PBEsol gives Mg1 O4 Si1 Zn1 in I212121, No. 24 an atomic volume of 11 Å³/atom.

rev-vdW-DF2 gives H4 In1 Na1 in R-3m, No. 166 an atomic volume of 12 Å³/atom.

PBE+D3 gives rock-salt GaAs an atomic volume of 19 Å³/atom. Measurements on GaAs (F-43m) find a volume of 22.59 Å³/atom (diffraction).

EAM (force field) predicts that Fe in I4/mmm, No. 139 (+1% biaxial strain in the (001) plane) (remark: doubtful: it relaxed to a cell whose proportions differ from the given one's by over 8%) has an atomic volume of 12 Å³/atom. Measurements on unstrained Fe (Im-3m) find a volume of 11.78 Å³/atom (diffraction).

MACE-MPA-0 (machine-learned potential) predicts that wurtzite GaN in P63mc, No. 186 (+4.5% biaxial strain in the (0001) plane) has an atomic volume of 13 Å³/atom. Experimentally, unstrained GaN (P63mc) has a volume of 11.52 Å³/atom (diffraction).

MACE-MPA-0 (machine-learned potential) gives Al1 Ga1 Hg2 S4 in I-4, No. 82 (remark: doubtful: it relaxed to a cell whose proportions differ from the given one's by over 8%) an atomic volume of 25 Å³/atom.

PET-OMAD-S (machine-learned potential) predicts that P1 W1 in P-6m2, No. 187 has an atomic volume of 14 Å³/atom. In the lab, P1 W1 (Pnma) shows a volume of 14.39 Å³/atom (diffraction).

MACE-MPA-0 (machine-learned potential) gives Mo1 N2 Nb1 in P-3m1, No. 164 (+3% uniaxial strain along [0001]) an atomic volume of 11 Å³/atom.

PBE gives Mg2GeO4 in P-3m1 (-1% biaxial strain in the (0001) plane) an atomic volume of 11 Å³/atom. Measurements on unstrained Mg2GeO4 (Fd-3m) find a volume of 10.01 Å³/atom (diffraction).

MACE-MPA-0 (machine-learned potential) predicts that Mo1 Sb2 in Pnnm, No. 58 has an atomic volume of 24 Å³/atom.

LDA predicts that Pb1 Si5 in P-1, No. 2 has an atomic volume of 22 Å³/atom.

PET-OMat-S (machine-learned potential) gives tetragonal Mo2N (-1% biaxial strain in the (110) plane) an atomic volume of 12 Å³/atom. As measured, unstrained Mo2N (I41/amd) has a volume of 11.76 Å³/atom (diffraction).

LDA predicts that ordered Sn0.5Ge0.1Si0.4 in Imm2, No. 44 (-3% biaxial strain in the (001) plane) has an atomic volume of 26 Å³/atom.

PET-OMAD-S (machine-learned potential) gives ordered Co2Ge0.5Si0.5 in P-6m2, No. 187 (at 6 GPa) an atomic volume of 10 Å³/atom.

PBEsol predicts that hexagonal CdSe (-0.8% biaxial strain in the (0001) plane) has an atomic volume of 28 Å³/atom. In experiments on unstrained CdSe (P63mc), the volume is 28.05 Å³/atom (diffraction).

PBE gives Ba2 Ca1 Hf3 O9 in P4/mmm, No. 123 an atomic volume of 14 Å³/atom.

r²SCAN+rVV10 predicts that Mo4 S1 Se3 Te4 in Pm, No. 6 (-2.4% uniaxial strain along [010]) has an atomic volume of 22 Å³/atom.

vdW-DF-cx predicts that rhombohedral BaTiO3 (-1.2% biaxial strain in the (0001) plane) has an atomic volume of 13 Å³/atom. Experiment gives unstrained BaTiO3 (R3m) a volume of 12.83 Å³/atom (diffraction).

PBE gives ordered Ta0.5Nb0.5N in P-6, No. 174 (+1% uniaxial strain along [0001]) an atomic volume of 12 Å³/atom.

PBE gives WMoN2 in P-3m1 (+1% biaxial strain in the (0001) plane) an atomic volume of 10 Å³/atom.

PBEsol predicts that C5 Ti4 W1 in R-3m, No. 166 has an atomic volume of 10 Å³/atom.

SCAN predicts that rock-salt TiN has an atomic volume of 9 Å³/atom. Experimentally, it has a volume of 9.51 Å³/atom (diffraction).

r2SCAN predicts that LuYZrTa in Pmm2 has an atomic volume of 25 Å³/atom.

PBE gives C2 Si1 Zr1 in P63mc, No. 186 an atomic volume of 13 Å³/atom.

PBE+D3(BJ) predicts that BiSbSe2I2 in Pmn21 (-0.75% biaxial strain in the (010) plane) has an atomic volume of 31 Å³/atom.

WC gives α-WSi2 an atomic volume of 13 Å³/atom. In the lab, it shows a volume of 13.48 Å³/atom (diffraction).

PBEsol gives Cr2 O3 in R-3c, No. 167 an atomic volume of 9 Å³/atom. Measurements on it find a volume of 9.65 Å³/atom (diffraction).

PBEsol gives Sn3Bi2 in Pn-3m (at 2 GPa) an atomic volume of 36 Å³/atom.

PET-OMat-S (machine-learned potential) predicts that Al3 Co1 Cu1 in I4mm, No. 107 has an atomic volume of 13 Å³/atom.

r2SCAN gives A15 Nb3Si in Pm-3n an atomic volume of 17 Å³/atom. Experiment gives Nb3Si (Pm-3m) a volume of 18.79 Å³/atom (diffraction).

PET-OMAD-S (machine-learned potential) gives rock-salt LaP in Fm-3m (+1.5% biaxial strain in the (001) plane) an atomic volume of 28 Å³/atom. Experiment gives unstrained LaP (Fm-3m) a volume of 27.34 Å³/atom (diffraction).

PBE gives kagome LuMn6Sn6 (-1% biaxial strain in the (0001) plane) an atomic volume of 17 Å³/atom.